DFT results

AlZnAg2Mg (space group P3m1); DFT-r2SCAN; electric field gradient V_zz at Mg 2.55 ×10²¹ V/m²; EFG asymmetry (Mg) 0.00; magnitude of C_Q(Mg) 12.3 MHz; highest Mg NQR frequency 3.69 MHz; electric field gradient V_zz at Zn -5.74 ×10²¹ V/m²; EFG asymmetry (Zn) 0.00
InAg5Mg7 (space group Imm2); DFT-r2SCAN; calculated band gap E_g 0.00 eV
RuLa2NaO6 (space group P21/c); DFT-r2SCAN; maximum spin moment within an atomic sphere 1.58 μ_B; average spin splitting in the highest 1 eV of occupied states 0.019 eV; mean spin-splitting energy over the first 1 eV of the unoccupied bands 0.009 eV; energy of the most stable non-altermagnetic spin configuration with respect to the most stable altermagnetic one -0.1 meV per magnetic atom; vs experiment: ordered moment 1.87 μB (for Ru, at 4 K, by neutron diffraction, on a powder)
TiSc3O6 (space group P-1); r2SCAN+U; conduction-band effective mass 3.80 mₑ
Na2PdS2 (space group Cmc21); r2SCAN shifted to the HSE06 gap; refractive index along the a axis at 589 nm 3.13; refractive index along the b axis at 589 nm 2.34; refractive index for 589 nm light polarised parallel to the c-axis 2.57
Ti2GeO6 (space group P42/mnm); DFT-r2SCAN; 3d orbital population per Ti atom (occupied states) 1.9; occupied Ti 3d band centre relative to the VBM -3.73 eV; 4s orbital population per Ge atom (occupied states) 0.6; occupied Ge 4s band centre relative to the VBM -8.03 eV; 4p orbital population per Ge atom (occupied states) 0.9; occupied Ge 4p band centre relative to the VBM -5.22 eV
Lu2In (space group P63/mmc); DFT-r2SCAN; spontaneous magnetization 0.060 T; electron spin polarisation at ε_F 36 %
RhTa3S6 (space group P6322); DFT-r2SCAN; color coordinate L* 62; CIE a* 0.00; b* value -6; chroma (C*_ab) 6
Al4Ga3Sr (space group P4/mmm); DFT-r2SCAN; real permittivity ε′ at 633 nm -3.2; imaginary part of the dielectric constant at a wavelength of 633 nm 30
Zr3Rh4Sn (space group Pm); DFT-r2SCAN; 5p orbital population per Sn atom (occupied states) 2.8; tin 5p band centre (filled states only, Fermi level at zero) -3.62 eV
Ca7In10 (space group R-3m); DFT-r2SCAN; cell volume per atom 29.2 Å³ per atom
RaCaGe (space group P4/nmm); r2SCAN shifted to the HSE06 gap; ordinary refractive index at 589 nm 4.38; refractive index for 589 nm light polarised parallel to the c-axis 5.00
Zr3Cu4Si4 (space group Immm); DFT-r2SCAN; heat of formation -0.62 eV per atom
AlCu2La (space group R-3m); DFT-r2SCAN; average Bader charge of La 1.40 e; average Bader charge of Cu -1.19 e; average Bader charge of Al 0.99 e
GaBiSrO4 (space group Cmcm); r2SCAN shifted to the HSE06 gap + SOC; long-wavelength refractive index 2.06; ion-clamped dielectric constant 4.26; real refractive index (589 nm) 2.16; static electronic birefringence 0.189; refractive-index anisotropy at 589 nm 0.231; Abbe number 14
C8H4Cl2N2S2 (space group P-1); r2SCAN+rVV10; closest C–H contact distance 1.09 Å; closest C–N contact distance 1.16 Å; closest C–C contact distance 1.36 Å; closest N–S contact distance 1.62 Å; closest C–Cl contact distance 1.70 Å; closest C–S contact distance 1.70 Å